First-principles data

With hybrid DFT (HSE06), we obtain for Li₉BN₄ (space group #12) a volume of 9.5 A^3/atom. With DFT-PBEsol, we obtain for CaLuPd₆Ge (space group #11) a volume of 17.2 A^3/atom. Calculations on La2NiSb (space group Pnma) with r²SCAN+rVV10 yield a volume of 27.6 A^3/atom. With r²SCAN+rVV10, we obtain for Tl₂AuPTe₄ (space group #121) a volume of 30.1 A^3/atom. With DFT (r2SCAN), we obtain for NaCuVF₆ (space group #102) a volume of 12.1 A^3/atom. With optB86b-vdW, we obtain for yttrium oxychloride (space group #166) a volume of 19.1 A^3/atom. When YOCl (P4/nmm) is measured, the volume is 16.75 Å³/atom (diffraction). With r²SCAN+D4, we obtain for As4TeSeS3 (space group P21) a volume of 27.9 A^3/atom. Calculations on NaScSnS4 (space group Pmma) with DFT (r2SCAN) yield a volume of 23.5 A^3/atom. Calculations on Mn5Pt3Sb4 (space group P-43m) with DFT-PBE yield a volume of 19.6 A^3/atom. Calculations on ScNi₂Be₃ (space group #191) with DFT (r2SCAN) yield a volume of 11.1 A^3/atom. With r²SCAN+U+rVV10, we obtain for CoF₂·2H₂O (space group #44) a volume of 7.8 A^3/atom. With DFT (r2SCAN), we obtain for Tl₄Ag₂Se₃ (space group #12) a volume of 27.8 A^3/atom. With DFT-PBE, we obtain for CsNaAg4Te3 (space group P4/mmm) a volume of 29.0 A^3/atom. Calculations on BaHf(BO₃)₂ (space group #167) with DFT (r2SCAN) yield a volume of 13.0 A^3/atom. In the lab, BaHf(BO3)2 (R3c) shows a volume of 13.00 Å³/atom (295 K, diffraction). With DFT (r2SCAN), we obtain for In₃NbTe₄ (space group #217) a volume of 35.4 A^3/atom. With DFT (r2SCAN), we obtain for magnesium hydride (space group #194) a volume of 8.9 A^3/atom. Measurements on MgH2 (P42/mnm) find a volume of 10.27 Å³/atom (diffraction).